K2Mn3Br2Cl6 [R-3m] was studied in HSE, where its theoretical smallest direct band-gap energy Eg,dir equals 4.77 eV. Within HSE, V₂Sm₅O₁₂ [C2/m, monoclinic] (remark: 4f levels left out) is found to have a theoretical smallest direct band-gap energy Eg,dir of 1.73 eV. AgBS₄O₁₄ [P2₁/c, monoclinic] was studied in HSE, where its theoretical smallest direct band-gap energy Eg,dir equals 5.93 eV, its theoretical band gap including spin-orbit coupling equals 5.81 eV and its theoretical minimum vertical band gap in the presence of SOC equals 5.81 eV. Hf₃O₃N₂ [Cm, monoclinic] was studied in HSE, where its theoretical smallest direct band-gap energy Eg,dir equals 4.80 eV, its theoretical band gap including spin-orbit coupling equals 4.53 eV and its theoretical minimum vertical band gap in the presence of SOC equals 4.77 eV. K5H3Br2 [C2/m] was studied in HSE, where its theoretical smallest direct band-gap energy Eg,dir equals 4.74 eV and its theoretical band gap including spin-orbit coupling equals 4.49 eV. Within HSE, GdBa₂SbO₆ [R3̄, rhombohedral] is found to have a theoretical smallest direct band-gap energy Eg,dir of 5.66 eV and a theoretical band gap including spin-orbit coupling of 5.64 eV. Measurements on GdBa2SbO6 (Fm-3m) find a band gap of 4.46 eV (UV-Vis reflectance). Within GW (G0W0@r²SCAN), AlCdAgTe₃ [Cm, monoclinic] is found to have a theoretical smallest direct band-gap energy Eg,dir of 1.56 eV, a quasiparticle weight at the valence band maximum of 0.77, a quasiparticle weight at the conduction band minimum of 0.79, a theoretical band gap including spin-orbit coupling of 1.46 eV and a theoretical minimum vertical band gap in the presence of SOC of 1.46 eV. Within HSE, La3AgSiTe7 [P63] is found to have a theoretical smallest direct band-gap energy Eg,dir of 1.71 eV, a theoretical band gap including spin-orbit coupling of 1.37 eV and a theoretical minimum vertical band gap in the presence of SOC of 1.46 eV. Within HSE, CaLaNiFeO6 [Pc] is found to have a theoretical smallest direct band-gap energy Eg,dir of 0.88 eV. AuHoO₃ [P2₁/m, monoclinic] was studied in HSE (remark: 4f levels left out), where its theoretical smallest direct band-gap energy Eg,dir equals 2.70 eV, its theoretical band gap including spin-orbit coupling equals 2.66 eV and its theoretical minimum vertical band gap in the presence of SOC equals 2.76 eV. EuNH [Pnma] was studied in HSE, where its theoretical smallest direct band-gap energy Eg,dir equals 0.07 eV. Zn₃K₂SiAs₄ [C222, orthorhombic] was studied in HSE, where its theoretical smallest direct band-gap energy Eg,dir equals 0.97 eV and its theoretical band gap including spin-orbit coupling equals 0.90 eV.